We ran HSE06 on Ca₆Al₂C [C2/m] and found that its density of states within about 0.2 eV of the Fermi level is 0.885 states/eV per atom.
We ran r²SCAN on La₂Pd₂O₃N [Fmmm] and found that its density of states within about 0.2 eV of the Fermi level is 0.203 states/eV per atom.
We ran HSE06+BSE on La2Tl2SSe3 [P3m1] and found that its refractive index at 589 nm with excitons is 3.016.
When Li₃ClI₂ [Imm2] (-1.5% biaxial strain in the (001) plane) is calculated with HSE12s, the computed band gap is 5.13 eV.
When Sb₄Se₃ [Pnma] (at 0.5 GPa) is calculated with HSE06+D3(BJ), the computed band gap is 1.70 eV.
When Sr₂H₃Br [P-3m1] is calculated with r²SCAN, the volume is 18.1 Å³ per atom.
We ran PBEsol on Sc₂GeTe₄ [C2/m] and found that its lattice constant a is 15.29 Å, its lattice constant b is 4.097 Å, its lattice constant c is 7.116 Å, its density is 5.584 g/cm³, its mean distance to the nearest neighbour is 2.885 Å and its β of the conventional cell is 116.1 °.
When cubic BaZrO₃ [Pm-3m] (-2% uniaxial strain along [001]) is calculated with PET-MAD-S 1.6+D3(BJ) (machine-learned potential), the volume is 14.5 Å³ per atom. In the lab, unstrained BaZrO3 (Pm-3m) shows a volume of 14.73 Å³/atom (diffraction).
When Y₃NiLi₂Al₃ [P-62m] is calculated with r²SCAN, the net moment is 0.25 μB per atom.
We ran r²SCAN on Mg₂ZnCdSe₄ [Cm] and found that its mean electronic relative permittivity is 5.203 and its long-wavelength refractive index (mean over directions) is 2.281.
We ran LDA on Mo₄PdSi₅ [P4/mmm] (on the lattice of Ru4PdSi5) (remark: doubtful) and found that its density of states within about 0.2 eV of the Fermi level is 0.885 states/eV per atom.
We ran HSE06 on zinc-blende BeO and found that its computed band gap is 8.66 eV. In the lab, BeO (wurtzite, P63mc) shows a band gap of 10.6 eV.
We ran r²SCAN on YAgS₂ [P-3m1] (on the lattice of YAgSe2) and found that its lowest optical phonon at the zone centre (negative if imaginary) is -50.48 cm⁻¹, its mean electronic relative permittivity is 6.614, its long-wavelength refractive index (mean over directions) is 2.572 and its birefringence (extraordinary less ordinary index) is -0.039.
When SrPd₂In [R-3m] is calculated with HSE06, the computed band gap is 0.00 eV.
When Gd₂In [P6₃/mmc] is calculated with PBEsol+U, the density of states within about 0.2 eV of the Fermi level is 0.948 states/eV per atom, the spin polarisation near the Fermi level is 47.27 % and the largest spin moment on one atom is 7.139 μB.
We ran HSE06 on Ti3Nb3Si4 [Amm2] and found that its density of states within about 0.2 eV of the Fermi level is 0.267 states/eV per atom.